Computed values

## Cu2FeSnS4 (Fmm2), +0.5% uniaxial strain along [100]
DFT-PBEsol results
volume: 19.0 Å³ per atom
experiment: unstrained Cu2FeSnS4 (P-42m): volume 19.84 Å³/atom (diffraction)

## Ge$_2$Sb$_2$O$_5$ (P$\bar{3}$m1)
r2SCAN+rVV10 results
density of states at the Fermi level: 0.107 states/eV per atom